We ran hybrid DFT (HSE06) on MgDy₂GeO₆ (P2₁/c) and found that its formation energy is -3.0 eV atom⁻¹. When HfTaPb intermetallic (P4/nmm) is calculated with DFT (r2SCAN), the mass density is 13.21 g/cm³, the cohesive energy of the solid is 5.67 eV atom⁻¹ and the DOS(E_F) is 0.92 per eV per atom. When Lu₅Co₆Ni₅ intermetallic (Imm2) is calculated with DFT (r2SCAN), the mass density is 10.99 g/cm³, the energy relative to competing phases is 37 meV/atom, the cohesive energy of the solid is 4.87 eV atom⁻¹ and the DOS(E_F) is 0.69 per eV per atom. We ran DFT (r2SCAN) on a hydrogen interstitial defect in PtSnGe (platinum tin germanide) (P2₁/c) and found that its interstitial hydrogen binding energy is -0.35 eV, its V(host + one H atom) − V(host) is 2.7 Å³ and its change in total magnetization of the cell upon insertion of one H atom is 0.00 μ_B. When HfNiH3 (Cmcm) is calculated with DFT (r2SCAN), the mass density is 10.45 g/cm³, the energy relative to competing phases is -88 meV/atom, the cohesive energy of the solid is 4.04 eV atom⁻¹ and the DOS(E_F) is 0.22 per eV per atom. When BaBi₂Ru₈O₂₄ (barium bismuth ruthenium oxide) (P2₁/m) is calculated with hybrid DFT (HSE06), the calculated electronic band gap is 1.5 eV. When AlCoGeO₅ (P1̄) is calculated with DFT (r2SCAN), the bulk modulus K is 242 GPa. We ran DFT (r2SCAN) on the (101̄0) face of Pb₃LiSiSe₄Br₃ (P3̄) (differently terminated) and found that its surface energy γ is 0.2 J/m2. We ran DFT (r2SCAN) on the (011) face of Sr₃Mg₃Al₈ intermetallic (Immm) and found that its surface energy γ is 0.9 J/m2. We ran HSEsol on SnCd₇BeSi₇As₁₂P₄ (P1) and found that its mean atomic volume is 22 Å3/atom. When Sn₁₀RhGe₄AsO₃₂ (Fmmm) is calculated with DFT (r2SCAN), the calculated energy gap including spin-orbit interaction is 0.34 eV. We ran DFT (r2SCAN) on W4CoIr3 (Pmm2) and found that its net magnetization is 0.0 μB per atom. We ran DFT (r2SCAN) on CsThRu₄As₄ (cesium thorium ruthenium arsenide) (P4/mmm) and found that its bulk modulus K is 71 GPa. When the (101) face of MoBiSrLiO₆ (P2₁) is calculated with DFT (r2SCAN), the surface energy γ is 0.5 J/m2. When Ca₂SiS₄ (P2₁) is calculated with hybrid DFT (HSE06), the calculated smallest direct gap is 4.06 eV. When Mg3BiN (Pm-3m) is calculated with hybrid DFT (HSE06), the calculated smallest direct gap is 1.47 eV and the calculated energy gap including spin-orbit interaction is 0.80 eV. When Mo₃C₂ (molybdenum carbide) (Pnma) is calculated with DFT (r2SCAN), the bulk modulus K is 330 GPa. In the lab, SiO2 (phase not stated) shows a band gap of 9.0 eV (300 K). When SiO₂ (C2/m) is calculated with hybrid DFT (HSE06), the calculated electronic band gap is 7.7 eV. When Zn3Sn2Ge5P6 (I-43m) is calculated with r2SCAN+rVV10, the net magnetization is 0.0 μB per atom. When TlAcTe2 (R-3m) is calculated with r2SCAN+rVV10, the net magnetization is 0.0 μB per atom. When Li₂CdSnS₄ (lithium cadmium tin sulfide) (Pmn2₁) is calculated with DFT (r2SCAN), the mass density is 3.39 g/cm³, the energy relative to competing phases is -11 meV/atom and the cohesive energy of the solid is 3.43 eV atom⁻¹. When Nb₂C (niobium carbide) (P3̄m1) is calculated with DFT (r2SCAN), the bulk modulus K is 231 GPa. When the (101̄) face of Sc₄RhSn₄ intermetallic (C2/m) is calculated with DFT (r2SCAN), the surface energy γ is 1.0 J/m2. We ran r2SCAN+rVV10 on Zr₂RbSeS₃ (Cmcm) and found that its mean atomic volume is 28 Å3/atom. We ran the study of adsorption in HSE06 (starting from r2SCAN's structures) on the (0001) face of TmPt₉Sb₂ (thulium platinum antimonide) (P3̄m1) and found that its adsorption energy E_ads of H at the HSE06 level is -0.66 eV, its adsorption energy E_ads of S at the HSE06 level is -1.11 eV and its difference in adsorption energies (H minus S) at the HSE06 level is 0.46 eV. We ran hybrid DFT (HSE06) on Li₃BiMg₂O₆ (lithium bismuth magnesium oxide) (C2/m) and found that its calculated smallest direct gap is 3.95 eV. When GaCu₂BTe₄ (I4̄) is calculated with r2SCAN+rVV10, the mean atomic volume is 24 Å3/atom. When YMn4Al8 (I4/mmm) is calculated with DFT (r2SCAN), the mean atomic volume is 15 Å3/atom. When WIr2 (Pnma) is calculated with DFT (r2SCAN), the shear modulus is 209 GPa and the elastic modulus (E) is 527 GPa. When ThY₂O₄ClF (P3̄m1) is calculated with r2SCAN+rVV10, the net magnetization is 0.0 μB per atom. In the lab, Hg3Te2Cl2 (I213) shows a smallest direct gap of 2.82 eV (295 K, absorption edge). When Hg₃Te₂Cl₂ (I2₁3) is calculated with hybrid DFT (HSE06), the calculated smallest direct gap is 2.87 eV. As measured, CuAl (body-centered orthorhombic) has a density of 5.13 g/cm³. When CuAl intermetallic (P2₁3) is calculated with DFT (r2SCAN), the mass density is 5.64 g/cm³, the energy relative to competing phases is 72 meV/atom, the cohesive energy of the solid is 3.91 eV atom⁻¹ and the DOS(E_F) is 0.24 per eV per atom.